{"compound": "trigonal Ca2H3Br", "space_group": "P-3m1", "method": "DFT-r2SCAN", "remark": "without LO-TO splitting", "top optical phonon [cm⁻¹]": 1085}
{"compound": "hexagonal Rh2Al5", "space_group": "P63/mmc", "method": "DFT-r2SCAN", "remark": "without LO-TO splitting", "top optical phonon [cm⁻¹]": 440}
{"compound": "orthorhombic Pr2CuO4", "space_group": "Cmce", "experiment": "Pr2CuO4 (T' structure, body-centred tetragonal, I4/mmm): highest zone-centre phonon 505 cm⁻¹ (300 K, infrared reflectance)", "method": "DFT-r2SCAN", "remark": "without LO-TO splitting", "top optical phonon [cm⁻¹]": 687}
{"compound": "6H-Ba3ZnIr2O9", "method": "DFT-r2SCAN", "remark": "without LO-TO splitting", "top optical phonon [cm⁻¹]": 737}